Simulation summary

ScYSe3 (space group P2_1/m); LDA; calculated bandgap: 0.80 eV
Cd4ScAlO7 (space group P63/mmc), on the lattice of Zn4ScAlO7; PBEsol; calculated bandgap: 0.67 eV
delafossite PdCoO2 (space group R-3m), +3% shear strain between [1-100] and [0001]; HSE06; calculated bandgap: 0.00 eV [measured: unstrained PdCoO2 (delafossite, R-3m): band gap 0 eV (metallic, no gap)]
Pu2SOF2 (space group P-4m2); rev-vdW-DF2+U+SOC; calculated bandgap: 1.82 eV
chromium dibromide (CrBr2) (space group C2/m); PBEsol+DMFT; calculated bandgap: 1.60 eV
C5H5NTe3 (space group P-1), under biaxial strain of -1.2% in the (001) plane; r2SCAN+D3(BJ); calculated bandgap: 0.42 eV
Co4Ni5Pt (space group Amm2), strained +1.8% in shear between [100] and [001]; HSE06; calculated bandgap: 0.00 eV
Ni8As2P (space group C2/m), under biaxial strain of +1.6% in the (001) plane; LDA; calculated bandgap: 0.00 eV
TiPt2SSe5 (space group P3m1), +3% biaxial strain parallel to (0001), zero out-of-plane strain; HSE06+D3(BJ) (remark: doubtful); calculated bandgap: 0.32 eV
Pt3GeS4 (space group Pmm2), keeping the Ni3GeS4 lattice; HISS; calculated bandgap: 0.00 eV
LaNiO3 (space group R-3c); r2SCAN; calculated bandgap: 0.00 eV [measured: band gap 0 eV (a metal, no gap)]
C2H2N6O4 (space group P2_1/c), at 3 gigapascals; DD-RSH-CAM; calculated bandgap: 6.85 eV